Calculated properties

monoclinic cadmium manganese sulfide CdMnS2 (space group C2/m, no. 12) by DFT (PBE) → unit-cell edge length a 6.525 Å, b 3.751 Å, c-axis length 6.274 Å, calculated density 5.006 g/cm³, mean nearest-neighbor separation 2.638 Å, β angle of the conventional unit cell 90.25 degrees
CuPt-ordered Ga0.5Al0.5As, uniaxial strain ∥ [0001]: -4.5% by DFT (PBEsol) → unit-cell edge length a 4.064 Å, c-axis length 18.81 Å, calculated density 4.565 g/cm³, mean nearest-neighbor separation 2.414 Å, minimum first-shell distance around Al 2.408 Å, longest Al–X distance (X = first-shell neighbor) 2.449 Å
Si2N2O (space group Cmc21), -1% uniaxial strain along [001] by DFT (PBEsol) → unit-cell edge length a 8.943 Å, b 5.527 Å, c-axis length 4.819 Å, calculated density 2.794 g/cm³, mean nearest-neighbor separation 1.669 Å, minimum first-shell distance around O 1.634 Å; vs measured: Si2N2O (Cmc21): a = 8.871, b = 5.491, c = 4.85 Å (diffraction, on the paper's own axes); unstrained Si2N2O (Cmc21): density = 2.8 g/cm³ (theoretical (fully dense) density)
orthorhombic tin monoxide (SnO) (space group Pmn2_1, no. 31) by PBE+D3(BJ) → unit-cell edge length a 3.351 Å, b 5.724 Å, c-axis length 3.867 Å, calculated density 6.032 g/cm³, mean nearest-neighbor separation 2.153 Å, minimum first-shell distance around Sn 2.153 Å; vs measured: SnO (tetragonal, P4/nmm): density = 6.446 g/cm³